Simulation summary

According to r²SCAN, SiSn in I-4m2, no. 119 has a volume of 21.6 Å³ per atom.
According to r²SCAN, Zn2InBi2 in I4/mmm, no. 139 has a volume of 26.8 Å³ per atom.
According to rVV10, C2H6Cl2SO in P21, no. 4 (at p = 4 GPa) has a volume of 10.5 Å³ per atom.
As measured, ScAuSn (F-43m) has a volume of 22.04 Å³/atom (diffraction). According to OFR2, ScAuSn in P-62m has a volume of 20.7 Å³ per atom.
At the PBEsol level, Ba2MgUO6 in Fm-3m, no. 225 ((111) biaxial strain, ε = +2%) shows a volume of 14.9 Å³ per atom.
According to r²SCAN, IrSnTe4 in P2/m, no. 10 (ordered, space group P2/m, 67% unlike pairs) has a volume of 28.1 Å³ per atom.
According to optPBE-vdW, BiSb3Se3 in R-3m, no. 166 has a volume of 30.5 Å³ per atom.
According to SevenNet-l3i5 (machine-learned potential), Cd4SSe2Te in Pmm2, no. 25 (at p = 2 GPa) has a volume of 29.1 Å³ per atom.
According to r²SCAN, W7Co6 in R-3m, no. 166 has a volume of 13.0 Å³ per atom.
According to PET-OMAD-S+D3(BJ) (machine-learned potential), PbCd3S4 in Cm has a volume of 24.8 Å³ per atom.
According to r²SCAN, Pb2Mg5S4Se3 in R3m has a volume of 27.1 Å³ per atom.
According to PBEsol, kesterite-type copper zinc germanium sulfide has a volume of 18.2 Å³ per atom.